Formula	Symmetry	System	expt.	Method	Remark	Result
lithium hydrogen selenide	Cc	-1.6% uniaxial deformation along [001]	-	PET-OMat-S (machine-learned potential)	-	lowest optical phonon frequency at Γ (imaginary shown as negative) 76.05 cm-1
L12 Rh$_3$V	-	uniaxial strain ∥ [001]: +2.4%, transverse dimensions constant	-	HSE06	without LO-TO splitting	ω$_{max}$(Γ) 239 cm-1
anatase-type TaNO	-	-	TaNO (P21/c): volume 10.76 Å³/atom (diffraction)	MS0	-	cell volume per atom 13 Å³ per atom
Ac$_3$H$_3$I$_2$ClBr$_3$	Cm	-	-	PET-OMat-S+D3(BJ) (machine-learned potential)	-	lowest optical phonon frequency at Γ (imaginary shown as negative) 40.31 cm-1